Calculated properties

DFT-r2SCAN run on hexagonal Sr₃Pd₂P₃ in P6̄2m finished: least plasma energy over polarisations = 1.92 eV, ratio of the second-greatest to the greatest of the three principal plasma energies = 1, share of sunlight that a flat surface absorbs = 56 %, transmittance of daylight through a film 10 nm thick = 55 %, plasmonic quality −ε1/ε2 at 633 nm = 0.00, reflectance at 633 nm = 19 %
DFT-r2SCAN run on hexagonal CaP (101̄1) surface in P6̄2m (remark: may be polar) finished: surface energy = 0.96 J/m²
r2SCAN+U run on tetragonal Li₃UO₄ in I4/mmm finished: shear modulus = 69 GPa, Young's modulus = 170 GPa
DFT-r2SCAN run on orthorhombic Pd₃Ag₅ in Cmmm finished: width of the hyperbolic range of photon energy = 0.00 eV, chroma C* = 5, lightness L* = 78, redness a* = 2, yellowness b* = 4, least plasma energy over polarisations = 6.64 eV
G0W0 from r2SCAN (with r2SCAN's spin-orbit coupling added) run on tetragonal YAgTe₂ in P4̄2₁m, gap: G0W0, wavelength: 589, thickness: 500 finished: calculated band gap with spin-orbit coupling = 1.67 eV, calculated excess of the least direct gap over the band gap with spin-orbit coupling = 0.03 eV
HSE06+D3 run on orthorhombic MgSn₂O₅ in Cmcm finished: net magnetic moment = 0.00 μB per atom
strained cells' stresses (r2SCAN) run on MgCdZn2O4 in Pc, temperature: 900, bands: hse06, carriers: electrons, doping: 19 finished: longitudinal modulus, as AMSET was given it = 179 GPa
DFT-r2SCAN run on tetragonal MnGaAl₂ (1 1 0) surface in I4/mmm finished: work function = 4.10 eV
PBEsol, of the electrons alone, at long wavelengths run on monoclinic BaGe₇N₁₀ in Pc finished: refractive index = 2.263, birefringence = 0.051
phonons alone in r2SCAN, at 300 K run on orthorhombic BaZn₃Al₂ in Cmcm finished: mean free path of electrons at 300 K in r2SCAN, with any correction for spin-orbit coupling = 7.6 nm, phonon-limited resistivity at 300 K = 36.27 μΩ cm
DFT-r2SCAN run on tetragonal RbLaS₄ in P4/nbm finished: lattice thermal conductivity in its best direction at 300 K by the Boltzmann equation in r2SCAN = 2.55 W/(m K)
DFT-r2SCAN run on RuGa2 in Fddd, temperature: 110 finished: lattice thermal conductivity along c at 110 K by the Boltzmann equation in r2SCAN = 30.38 W/(m K)
DFT-r2SCAN run on α-Al₂O₃ in R3̄c finished: static dielectric constant = 9.9 [measured: static permittivity = 9 (corundum, 298 K, at 60 Hz)]
DFT-HSE06 run on orthorhombic Y2TiO5 in Pnma, temperature: 300, grain: 1 finished: lattice thermal conductivity in its best direction at 300 K by the Boltzmann equation in HSE06 = 9.78 W/(m K), mean lattice thermal conductivity with one isotope of each element at 300 K by the Boltzmann equation in HSE06 = 7.29 W/(m K), share of the heat-carrying phonons' scattering that is by four-phonon collisions at 300 K by the Boltzmann equation in HSE06 = 2.7 %, free path beyond which half of the heat is carried at 300 K by the Boltzmann equation in HSE06 = 53.9 nm, lattice thermal conductivity along a at 300 K by the Boltzmann equation in HSE06 = 5.78 W/(m K), lattice thermal conductivity along b at 300 K by the Boltzmann equation in HSE06 = 9.78 W/(m K)
DFT-r2SCAN run on tetragonal TbCoSi₃ in I4mm finished: phonon-limited resistivity at 300 K along the best direction in r2SCAN = 20.08 μΩ cm
r2SCAN, harmonic run on dolomite CaMg(CO3)2 in R-3 finished: lowest optical phonon at Γ (negative if imaginary) by r2SCAN = 152 cm⁻¹, highest phonon at Γ without the LO shift by r2SCAN = 1453 cm⁻¹, lowest phonon among the waves that double the cell (negative if imaginary) by r2SCAN = 77 cm⁻¹, most imaginary phonon (negative, or 0 if there is none) by r2SCAN = 0 cm⁻¹, top of the phonon spectrum by r2SCAN = 1585 cm⁻¹, mean phonon frequency by r2SCAN = 572 cm⁻¹ [measured: highest zone-centre phonon = 1441 cm⁻¹ (295 K, Raman)]